Computed values

r²SCAN+U run on TiO2 (titanium(IV) oxide) (P-31m), NM calculation finished: formation energy = -3.2 eV per atom [expt.: TiO2 (phase not stated): formation enthalpy = -944.7 kJ/mol, or -3.264 eV/atom (298 K)]
DFT (r2SCAN) run on Mo4Fe4GeSi3 (Pm) finished: formation energy = -0.2 eV per atom
r²SCAN+U run on CaMn2F6 (C2/c) finished: bulk modulus = 78 GPa
DFT (PBEsol) run on Cr5AlC4 (P6_3/mmc) finished: computed band gap = 0.0 eV
r²SCAN+rVV10 run on (102) CdSnSb2 surface (P-4m2) finished: surface energy = 0.6 J/m²
r²SCAN+U run on Gd2Ni2O5 (Pbam) finished: computed band gap = 2.3 eV
r²SCANh run on YCuS2 (P3m1) finished: volume = 20 Å³ per atom [expt.: YCuS2 (Pnma): volume = 21.06 Å³/atom (diffraction)]
DFT (r2SCAN) run on Y2Fe3CoSi4 (P-4m2) finished: density = 5.67 g/cm³, energy above competing phases = 23 meV/atom, cohesive energy = 5.16 eV/atom, states at Fermi level = 0.49 per eV per atom